Computed values

Crystal & Symmetry & Case & Theory & V/N [Å³ per atom] & measured \\
\hline
CdGa$_{4}$Se$_{7}$ & C2/c, no. 15 & - & GGA-PBEsol & 26.0 & - \\
Ge6SSeTe4 & P-3m1 & - & revTPSS & 24.3 & - \\
Co$_{3}$FePdNi$_{3}$ & P4mm, no. 99 & - & SevenNet-l3i5 (machine-learned potential) & 11.8 & - \\
Cu$_{3}$AuSn$_{6}$ & R$\bar{3}$m, no. 166 & -3% [0001] uniaxial strain & r2SCAN+SOC & 21.3 & - \\
InGa$_{5}$BN$_{7}$ & R3m, no. 160 & - & GGA-PBEsol & 11.1 & - \\
C$_{10}$H$_{10}$O$_{4}$Te$_{2}$ & P$\bar{1}$, no. 2 & P = 1.5 GPa & MACE-MPA-0+D3(BJ) (machine-learned potential) & 10.9 & - \\
ZnScAlSe2Te2 & C2 & - & GGA-PBEsol & 28.5 & - \\
FeCo$_{2}$PtNi$_{4}$ & Pmmm, no. 47 & - & r²SCAN & 11.5 & - \\
UAsSe & P4/nmm & - & rVV10 & 23.5 & volume = 22.11 Å³/atom (diffraction) \\
Ag$_{12}$NiIn$_{3}$ & P4/mmm, no. 123 & +1.2% [001] uniaxial strain & r²SCAN & 17.7 & - \\
Y$_{3}$Rh$_{2}$Au & P4/mmm, no. 123 & - & GGA-PBEsol & 20.4 & - \\
Ge$_{2}$H$_{6}$Zn & P2$_{1}$/c, no. 14 & - & r2SCAN+rVV10 & 13.2 & - \\